{"compound": "CoRhNiAg", "space_group": "Cmm2", "method": "PBEsol", "average volume per atom [Å^3/atom]": 13}
{"compound": "intermetallic TaRh2Al", "space_group": "P4/mmm, #123", "method": "rev-vdW-DF2", "average volume per atom [Å^3/atom]": 14}
{"compound": "intermetallic CaMg6Lu", "space_group": "P-6m2, #187", "method": "PBEsol+U", "average volume per atom [Å^3/atom]": 25}
{"compound": "Ag4In3", "space_group": "I4/mmm", "system": "at 10 GPa", "method": "SOGGA", "average volume per atom [Å^3/atom]": 17}
{"compound": "SnSiO4", "space_group": "R3m", "method": "MACE-MPA-0 (machine-learned potential)", "remark": "doubtful: the cells may differ in a second way, such as a distortion that only some of them made, so their differences needn't come from the stated change", "average volume per atom [Å^3/atom]": 19}
{"compound": "AgRbSiCl6", "space_group": "P312, #149", "system": "at 2 GPa", "method": "r2SCAN", "average volume per atom [Å^3/atom]": 26}
{"compound": "C11H24Cl6Ga2Te2", "space_group": "P-1, #2", "system": "at 1 GPa", "method": "rVV10", "average volume per atom [Å^3/atom]": 12}
{"compound": "magnesium metavanadate", "space_group": "P-31m, #162", "method": "SevenNet-l3i5 (machine-learned potential)", "average volume per atom [Å^3/atom]": 11, "measured": "MgV2O6 (C2/m): volume = 11.28 Å³/atom (diffraction)"}